Calculated properties

With PET-OMat-S (machine-learned potential), we obtain for RuNi (R-3m) an E_form of 0.2 eV/atom.

Calculations on Bi2Sb2Se3Te3 (R3m) with r2SCAN meta-GGA (remark: doubtful: it includes the strain energy of another functional's geometry) yield an E_form of -0.3 eV/atom.

With AM05, we obtain for Al2NP (P3m1) (-1% equibiaxial strain in (0001)) (remark: without LO-TO splitting) a highest optical phonon frequency at Γ of 642 cm⁻¹.

Calculations on GeZrO4 (P-4m2) with DFT (PBE) yield a calculated bandgap energy of 1.1 eV.

With PBE0, we obtain for InVO4-I a calculated minimum vertical band gap of 5.362 eV.

With r2SCAN+rVV10, we obtain for ordered CaCl0.4Br1.6 (P4/n) a calculated bandgap energy of 4.8 eV.

Calculations on Cd3Zn3S5Se (P3m1) with PET-OMat-S (machine-learned potential) (remark: without LO-TO splitting) yield a highest optical phonon frequency at Γ of 318 cm⁻¹.

With HSE03, we obtain for In8SeSTe6 (Cmm2) a calculated bandgap energy of 0.2 eV.

With DFT (PBEsol), we obtain for La2CH2 (I-4m2) (at 2 GPa) a volume per atom of 24 A^3/atom.

Calculations on Cu2Cr2V2O11 (C2/m) with PBE+U yield a volume per atom of 12 A^3/atom.

Calculations on AgIn2 (R3m) (pressurized to 0.5 GPa) with DFT (PBE) yield a volume per atom of 24 A^3/atom. Measurements on AgIn2 (I4/mcm) at ambient pressure find a volume of 22.17 Å³/atom (diffraction).

Calculations on GaB3As4 (P3m1) with MACE-MPA-0 (machine-learned potential) yield a polycrystalline shear modulus in the Voigt-Reuss-Hill approximation of 44.08 GPa, a Young's modulus E in the Hill approximation of 116.2 GPa, a single-crystal elastic constant C11 of 156.8 GPa, a single-crystal elastic constant C12 of 61.43 GPa, a single-crystal elastic constant C13 of 86.03 GPa and a single-crystal elastic constant C33 of 195.8 GPa.

Calculations on hexagonal close-packed Tl (pressurized to 1.5 GPa) with DFT-LDA yield a density of states within about 0.2 eV of the Fermi energy of 0.433 states/eV per atom, a Fermi velocity averaged over the Fermi surface of 11.10 10⁵ m/s, a directionally averaged bare plasma frequency of 7.572 eV, an intraband plasma frequency ωp (E ∥ ab) of 7.042 eV, a ħω_p,c of 8.534 eV and a (ρλ)_avg over directions of 11.12 10⁻¹⁶ Ω m².

With MACE-MPA-0 (machine-learned potential), we obtain for Mn3SnN (R-3m) (remark: doubtful) a volume per atom of 12 A^3/atom.

Calculations on EuNd2Pd5Sn5 (C2/m) with PBE+U yield an E_form of -0.7 eV/atom.

With GW (G0W0@LDA), we obtain for W2S3Se (P3m1) (remark: doubtful) a calculated bandgap energy of 1.2 eV.